Simulation summary

Within DFT-LDA, A15 Nb3Sn [Pm-3n] (remark: doubtful) is found to have a mean density of states in a window of roughly ±0.4 eV centred on EF of 1.068 states/eV per atom.
VCl2 [Fm-3m] was studied in GGA-PBEsol, where its ΔEf equals -0.8 eV atom⁻¹. In the lab, VCl2 (CdI2 type, P-3m1) shows a formation enthalpy of -110 kcal/mol (298 K).
Within GGA-PBEsol, TaAl3 [I4/mmm] (on the lattice of HfAl3) is found to have a mean NN distance of 2.767 Å and a ⟨d⟩ from the Ta site to its 12 NNs of 2.889 Å.
IrCu [P4/mmm] was studied in DFT-LDA, where its mean density of states in a window of roughly ±0.2 eV centred on EF equals 1.446 states/eV per atom and its average Fermi velocity equals 3.558 10⁵ m/s.
Within GGA-PBEsol, trigonal GeSi3 [P3m1] is found to have a θD^el of 517.9 K.
Within GGA-PBEsol, tetragonal Al3Ag [P4/mmm] is found to have a cell volume per atom of 16 A^3/atom.
Within GGA-PBE, cubic Li3Sb [Fm-3m] (+1.6% uniaxial deformation along [110]) is found to have a cell volume per atom of 18 A^3/atom. In the lab, unstrained Li3Sb (Fm-3m) shows a volume of 17.75 Å³/atom (diffraction).
Ti2AlC MAX phase [P6_3/mmc] was studied in BLYP, where its cell volume per atom equals 15 A^3/atom.
rock-salt PbTe [Fm-3m] was studied in GGA-PBEsol, where its bulk modulus B0 equals 45 GPa. In the lab, it shows a bulk modulus of 41.3 GPa (cubic, from single-crystal elastic constants).
Within GGA-PBEsol, tetragonal AlBAs2 [P-4m2] is found to have a bulk modulus B0 of 96 GPa.
tetragonal GaAlN2 [P4/mmm] (+2.4% equibiaxial strain in (001)) was studied in PET-OMat-S (machine-learned potential), where its E(ε) − E(0) equals 10.64 meV atom⁻¹ and its average in-plane normal stress (+ tensile, − compressive) equals 7.431 GPa.
zircon-type LuPO4 [I4_1/amd] (at 12 gigapascals) was studied in PET-OMAD-S (machine-learned potential) (remark: without LO-TO splitting), where its top zone-centre optical mode equals 1087 cm⁻¹. In the lab, LuPO4 (I41/amd) at ambient pressure shows a highest zone-centre phonon of 1067 cm⁻¹ (295 K, micro-Raman).
L12 PdCu3 [Pm-3m] was studied in GGA-PBE, where its ΔEf equals -0.1 eV atom⁻¹.
fluorite-type NiSi2 (-2.25% uniaxial deformation along [001]) was studied in GFN1-xTB (tight binding), where its cell volume per atom equals 15 A^3/atom. In experiments on unstrained NiSi2 (Fm-3m), the volume is 13.17 Å³/atom (diffraction).
CaCu2Si2 [I4/mmm] was studied in GGA-PBE, where its mean density of states in a window of roughly ±0.2 eV centred on EF equals 0.296 states/eV per atom.
tetragonal InBN2 [P-4m2] (-1% equibiaxial strain in (110)) was studied in GGA-PBEsol, where its bulk modulus B0 equals 230 GPa.